DFT results

Q: What does HSE03 give for CoRuCuAl2 (P4mm) (+3.6% shear strain between [001] and [100])?
A: The density of electronic states g(E) within roughly 0.2 eV on either side of the Fermi level is 0.538 states/eV per atom.

Task: estimate the r²SCAN+D4 result for orthorhombic C2N2S2Se (Pnma) (external pressure of 0.5 GPa).
Answer: cell volume per atom 19 Å3/atom
Experimentally, C2N2S2Se (Pnma) at ambient pressure has a volume of 20.39 Å³/atom (diffraction).

Q: What does mTASK give for trigonal Pt3RhCo6 (P3m1)?
A: The calculated energy gap is 0.0 eV.

Task: estimate the r²SCAN+D4 result for trigonal In5GaAs6 (P3m1) (remark: doubtful: it includes the strain energy of another functional's geometry).
Answer: enthalpy of formation -0.4 eV atom⁻¹

Task: estimate the DFT-HSE06 result for rocksalt thallium monochloride.
Answer: calculated energy gap 3.3 eV
Experimentally, TlCl (CsCl structure, Pm-3m) has a band gap of 3.25 eV (4.2 K, indirect, X6+ to R6-).

Task: estimate the EAM (force field) result for tetragonal TaAlW2Mo2 (I4/mmm).
Answer: cell volume per atom 17 Å3/atom

Q: What does DFT-r2SCAN give for monoclinic Ag2CdSnSTe3 (Cc)?
A: The cell volume per atom is 31 Å3/atom.

Q: What does r²SCAN0 give for Sn2Ge2SeTe3 (Pm) (+1.6% uniaxial strain along [010], other dimensions held)?
A: The calculated E_g (direct) is 1.616 eV.

Task: estimate the DFT-PBEsol result for hexagonal TiV2AlC2 (P6_3/mmc).
Answer: enthalpy of formation -0.7 eV atom⁻¹

Q: What does PBEsol+D3(BJ) give for hexagonal GePBr (P6_3mc) (external pressure of 2 GPa)?
A: The cell volume per atom is 20 Å3/atom.

Q: What does DFT (LDA) give for orthorhombic Cs3H2F (Fmmm)?
A: The calculated energy gap is 2.3 eV.

Q: What does SevenNet-l3i5 (machine-learned potential) give for Au2Cu3 (R-3m)?
A: The G_Hill is 27.62 GPa, the Young's modulus (Voigt–Reuss–Hill average) is 77.64 GPa, the elastic modulus C11 is 173.4 GPa, the elastic modulus C12 is 122.3 GPa, the elastic modulus C13 is 108.0 GPa and the elastic modulus C33 is 210.1 GPa.

Task: estimate the DFT-r2SCAN result for cubic CsCoBr3 (Pm-3m) (remark: not the ground state).
Answer: calculated energy gap 0.0 eV

Q: What does mBJ give for cubic NaSrHfNbO6 (F-43m)?
A: The calculated energy gap is 3.6 eV.

Q: What does MACE-MPA-0 (machine-learned potential) give for MnNiF6 (R-3)?
A: The lowest q = 0 optical phonon frequency ν_opt (minus sign if imaginary) is 117.2 1/cm.

Q: What does DFT-HSE06 give for trigonal La3Sb2Te (P-3m1)?
A: The calculated energy gap is 0.0 eV.

Task: estimate the MS0 result for In3Al3P4As2 (P3m1).
Answer: enthalpy of formation -0.5 eV atom⁻¹

Task: estimate the DFT-HSE06 result for trigonal Ge5Si10C (P3m1) (+2% isotropic strain within the (0001) plane).
Answer: density of electronic states g(E) within roughly 0.4 eV on either side of the Fermi level 0.029 states/eV per atom

Task: estimate the vdW-DF-C09 result for tetragonal elemental sulfur (S) (P4_2/mnm) (external pressure of 4 GPa) (remark: doubtful).
Answer: density of electronic states g(E) within roughly 0.2 eV on either side of the Fermi level 0.594 states/eV per atom and Fermi velocity averaged over the Fermi surface 4.867 10⁵ m/s

Task: estimate the DFT-PBEsol result for CuAgC4N6 (Amm2) (+2% biaxial strain in the (001) plane) (remark: doubtful).
Answer: hole effective mass (harmonic mean over directions) 3.185 m_0

Q: What does DFT-PBEsol give for orthorhombic UCu2 (Cmcm)?
A: The enthalpy of formation is 0.3 eV atom⁻¹.

Q: What does DFT-HSE06 give for monoclinic ZrPd2PtSi4 (Pm)?
A: The density of electronic states g(E) within roughly 0.2 eV on either side of the Fermi level is 0.285 states/eV per atom.

Q: What does DFT-PBEsol give for Pb5Ge4Si7 (Pm)?
A: The enthalpy of formation is 0.3 eV atom⁻¹.

Task: estimate the SevenNet-l3i5 (machine-learned potential) result for monoclinic ordered Ta0.5Nb0.5AsP (Pm).
Answer: cell volume per atom 17 Å3/atom

Q: What does DFT-r2SCAN give for trigonal thallous telluride (Tl2Te) (P-3m1) (+4.5% isotropic strain within the (0001) plane)?
A: The mean in-plane stress (negative in compression) is 1.251 GPa.

Task: estimate the DFT-HSE06 result for LuInAl2O6 (P4/mmm).
Answer: calculated E_g (direct) 1.116 eV

Q: What does r²SCANh give for Cd3HgSe4 (Amm2)?
A: The calculated energy gap is 1.0 eV.

Q: What does DFT-PBEsol give for tetragonal Ti2RuRh5 (I4/mmm)?
A: The density of electronic states g(E) within roughly 0.2 eV on either side of the Fermi level is 1.013 states/eV per atom.

Task: estimate the DFT-r2SCAN result for rhombohedral CrRuIrGa (R3m) (under uniaxial strain of -2% in the [1-100] direction).
Answer: average lateral strain 0.523 %

Q: What does DFT-r2SCAN give for tetragonal HgCoC4N4Se4 (I-4) (+0.8% isotropic strain within the (001) plane) (remark: doubtful: it relaxed to a cell whose proportions differ from the given one's by over 8%)?
A: The magnetic moment is 0.2 μB/atom.

Task: estimate the DFT-r2SCAN result for cubic hafnium(IV) silicate (HfSiO4) (F-43m).
Answer: cell volume per atom 23 Å3/atom
As measured, HfSiO4 (I41/amd) has a volume of 10.73 Å³/atom (diffraction).

Q: What does SevenNet-0 (machine-learned potential) give for monoclinic Rh3AgCu4 (Cm) (remark: without LO-TO splitting)?
A: The top zone-centre optical mode is 249 1/cm.